Benchmark for norrishite (KLiMn2Si4O12)

Density
- measured: 3.21 g/cm³ (norrishite 1M, single crystal, calculated from X-ray cell)
- calculated, r²SCAN+U: 3.24 g/cm³

Volume
- measured: 11.74 Å³/atom (diffraction)
- calculated, r²SCAN+U: 11.81 Å³/atom